formula	space group	case	measured	method	remark	result
RbNaPb2Se3	P1	-	-	r2SCAN+rVV10	-	E_f -0.9 eV atom⁻¹
Y2ScB4N	R-3m	-	-	PBE	-	ρ 4.87 g/cc; energy relative to the most stable decomposition products 56 meV atom⁻¹; E_coh per atom 6.25 eV atom⁻¹; electronic density of states at the Fermi level N(EF) 0.26 per eV per atom
Ba7Ir6O19	C2/m	-	-	r2SCAN	-	degree of spin polarisation of a current flowing in the best direction 0.0 %; maximum altermagnetic spin splitting 0.00 eV; mean altermagnetic spin-splitting energy ⟨ΔE⟩ 0.000 eV
P4S6Br6	R3	-	-	r2SCAN+D4	-	atomic volume 32 Å³ per atom
Q-phase NaNbO3	-	-	NaNbO3 (rhombic, Pbcm): formation enthalpy = -2.747 eV/atom (298 K)	r2SCAN	-	E_f -2.7 eV atom⁻¹
HfPt2Be	P6_3/mmc	-	-	a learned potential, on a structure that the potential relaxed and DFT didn't	-	V_MLIP (MLIP-relaxed geometry, not DFT-relaxed) 15.42 Å³ per atom; energy of formation ΔEf from a machine-learned interatomic potential at the geometry optimized with that potential rather than DFT -0.917 eV atom⁻¹; ML-potential decomposition energy (negative if stable, structure relaxed by the potential and not by DFT) 111 meV atom⁻¹
CaMgP2Se6	R3	-	-	HSE06+D3	-	calculated VBM–CBM gap 3.1 eV
In2TeO6	P321	-	-	r2SCAN+rVV10	-	net magnetic moment μ 0.0 μ_B/atom
gillespite-type SrCrSi4O10	-	-	-	r2SCAN+U	-	ρ 3.14 g/cc; energy relative to the most stable decomposition products 3 meV atom⁻¹
FeGa	P4/mmm	-	-	r2SCAN	-	E_f 0.0 eV atom⁻¹
Sc2BPS6	R3	-	-	r2SCAN+rVV10	-	E_f -1.3 eV atom⁻¹
TaBr5	C2/m	-	TaBr5 (orthorhombic, Pbam): formation enthalpy = -598.3 kJ/mol (298 K)	r2SCAN+rVV10	-	E_f -1.0 eV atom⁻¹
MgNi3B2	P6222	-	-	r2SCAN	-	atomic volume 10 Å³ per atom
NaLiSi3O7	Pca21	-	-	r2SCAN	-	net magnetic moment μ 0.0 μ_B/atom
AlTi3N5	Cm	-	-	r2SCAN	-	calculated minimum direct energy gap 1.10 eV
cubic perovskite BaVO3	-	-	-	r2SCAN	-	ρ 6.44 g/cc; energy relative to the most stable decomposition products 78 meV atom⁻¹; E_coh per atom 6.00 eV atom⁻¹; electronic density of states at the Fermi level N(EF) 0.30 per eV per atom
Ba(OH)2·3H2O	Pm	-	-	r2SCAN	-	ρ 2.73 g/cc; energy relative to the most stable decomposition products 37 meV atom⁻¹; E_coh per atom 3.84 eV atom⁻¹
KScBr4	I41/a	-	-	r2SCAN	-	calculated minimum direct energy gap 3.95 eV
Li4SbS2Br3	P21/m	compare: mixture	-	PBE against the same mixture	-	formation energy from competing phases (GGA-PBE) 19 meV atom⁻¹
Ba5O4S	I4/m	-	-	r2SCAN+rVV10	-	calculated VBM–CBM gap 2.4 eV
NaCuZrS3	Cmcm	-	-	r2SCAN	-	energy change ΔE on giving off solid S 1.24 eV atom⁻¹; first-stage gravimetric sulfur release capacity 6.7 %
IrSCl	P2_1/m	-	-	r2SCAN+rVV10	-	ρ 7.40 g/cc; E_coh per atom 4.56 eV atom⁻¹
SrZrBi	I4/mmm	no spin	-	r2SCAN	-	shear modulus G 27 GPa; Young's modulus of elasticity 68 GPa
rock salt RbBr	Fm-3m	-	shear modulus = 6.46 GPa, Young's modulus = 17 GPa (polycrystal, 298 K)	r2SCAN+rVV10	-	shear modulus G 7 GPa; Young's modulus of elasticity 19 GPa
CsHgI3	P4_332	-	-	PBE	-	E_f -0.8 eV atom⁻¹
HfTaCo	Fddd	-	-	PBE	-	net magnetic moment μ 0.0 μ_B/atom
Li2CoSiO4	Pna21	-	-	r2SCAN+U	-	net magnetic moment μ 0.0 μ_B/atom
NaNi2O3	P2/m	-	-	r2SCAN+U	the magnetic order is undecided	net magnetic moment μ 0.0 μ_B/atom
Li4NiMoO6	C2	-	-	PBE	-	ρ 4.31 g/cc; E_coh per atom 4.87 eV atom⁻¹
BeMnO3	C2/m	-	-	r2SCAN+U	-	atomic volume 8 Å³ per atom
ordered Sr0.5Ca0.5HfO3	I-42m	-	-	r2SCAN	-	E_f -3.6 eV atom⁻¹
antiperovskite Sc3InC	Pm-3m	-	-	r2SCAN	-	net magnetic moment μ 0.0 μ_B/atom